formula & space group & functional & remark & result & experimental value \\
\hline
post-perovskite CaIrO$_{3}$ & - & r2SCANh & - & lattice parameter a 3.167 Å; b 9.801 Å; cell parameter along the c axis 7.233 Å & a = 3.145, b = 9.864, c = 7.298 Å (295 K, synchrotron powder X-ray diffraction, on the paper's own axes) \\
AlB2-type CrB$_{2}$ & - & r2SCAN meta-GGA & - & lattice parameter a 2.965 Å; cell parameter along the c axis 3.081 Å & a = 2.969 Å (hexagonal) \\
huebnerite manganese tungstate & - & revTPSS & - & lattice parameter a 4.765 Å; b 5.736 Å; cell parameter along the c axis 4.990 Å; β 91.15 ° & a = 4.83, b = 5.76, c = 4.994 Å (X-ray diffraction, on the paper's own axes) \\
La2ZrS5 & Pnma & GGA-PBEsol & - & lattice parameter a 11.299 Å; b 8.186 Å; cell parameter along the c axis 7.303 Å & a = 11.478, b = 8.201, c = 7.38 Å (100 K, diffraction, on the paper's own axes) \\
NaAlGe & P4/nmm & rVV10 & - & lattice parameter a 4.200 Å; cell parameter along the c axis 7.409 Å & a = 4.163, c = 7.415 Å (anti-PbFCl type, tetragonal, XRD) \\
rock-salt PbTe & Fm-3m & r2SCAN0 & - & lattice parameter a 6.511 Å & a = 6.45 Å (286 K) \\
L12 FePt$_{3}$ & - & BEEF-vdW & - & lattice parameter a 3.933 Å & a = 3.88 Å (L1_2) \\
Ni$_{2}$ZrAl & Fm$\bar{3}$m & LAK & - & lattice parameter a 6.177 Å & a = 6.12 Å \\
H3PO4 & P21/c & optB86b-vdW & - & lattice parameter a 5.743 Å; b 4.784 Å; cell parameter along the c axis 11.479 Å; β 95.15 ° & - \\
Mg48Si34O85(OH)62 & Pm & GGA-PBEsol & it relaxed far from the starting structure & lattice parameter a 7.240 Å; b 9.256 Å; cell parameter along the c axis 43.487 Å; β 91.02 ° & - \\
Sc$_{5}$Ga$_{3}$ & P6$_{3}$/mcm & revPBE & - & lattice parameter a 8.169 Å; cell parameter along the c axis 6.001 Å & a = 8.067, c = 6.036 Å (Si3Mn5 type) \\
ilmenite FeTiO$_{3}$ & - & RPBE & - & lattice parameter a 5.122 Å; cell parameter along the c axis 14.374 Å & a = 5.088, c = 14.073 Å (ilmenite, 298 K) \\